[HSE06] BaNiF4 (Cmc21), (110) surface, ending in F over Ba, from the bulk band edges: ionization energy = 6.66 eV
[r2SCAN] Ba3Sr4O7(107) (Immm, No. 71), outermost layer O, subsurface Ba3Sr4O5, from the bulk band edges: ionization energy = 3.37 eV
[r2SCAN] CoGe(001) (Pnma, No. 62), outermost layer Ge, subsurface Co, from the bulk band edges: ionization energy = 4.69 eV
[r2SCAN+rVV10] C2H8Br3CuNO(001) (P-1, No. 2), outermost layer Br, subsurface H and Cu, from the bulk band edges: ionization energy = 6.66 eV
[HSE06] β-V2O5(10-2), outermost layer a half-occupied layer of O, subsurface O (out of VO), O, V, V (out of VO), a half-occupied layer of O and O, from the bulk band edges: ionization energy = 9.88 eV
[r2SCAN] La3CuSiS7 (P63), (11-20) surface, ending in La over LaS, from the bulk band edges: ionization energy = 4.09 eV
[r2SCAN] hexagonal WSi2 (P6222), (10-10) surface, ending in 2 Si over Si, from the bulk band edges: ionization energy = 4.46 eV
[r2SCAN] Er3CuSiS7 (P63), (11-20) surface, ending in Er (out of ErS) over Er, S (out of ErS) and 2 S, from the bulk band edges (remark: 4f levels left out): ionization energy = 4.35 eV
[HSE06] LiScF4(101) (I4_1/a, No. 88), outermost layer F, subsurface F, Li and F, from the bulk band edges: ionization energy = 11.01 eV
[r2SCAN] CaZn2P2(10-12) (P-3m1, No. 164), outermost layer a half-occupied layer of Ca, subsurface Zn, from the bulk band edges: ionization energy = 3.41 eV; vs expt.: CaZn2P2 (P-3m1): ionisation energy 5 eV (powder, photoelectron yield spectroscopy)
[r2SCAN+U] Ba2Ni2ClF7(001) (P2_1/m, No. 11), outermost layer Cl, subsurface Ba, from the bulk band edges: ionization energy = 6.66 eV
[HSE06] chalcocyanite (CuSO4), (010) facet, outermost layer a half-occupied layer of Cu, subsurface O, from the bulk band edges: ionization energy = 9.14 eV
[HSE06] Ba3F8(010) (Cm, No. 8), outermost layer a half-occupied layer of BaF2, subsurface F, from the bulk band edges: ionization energy = 8.19 eV
[r2SCAN] Sr-åkermanite (Sr2MgSi2O7) (P-42_1m, No. 113), (001) facet, outermost layer 2 Sr, subsurface 2 O, from the bulk band edges: ionization energy = 3.46 eV
[HSE06] BiS2 (C2/m), (31-2) surface, ending in S over S and S, from the bulk band edges: ionization energy = 5.50 eV
[r2SCAN] double perovskite La2NiRuO6(001), outermost layer 2 O, subsurface NiRu, from the bulk band edges: ionization energy = 4.78 eV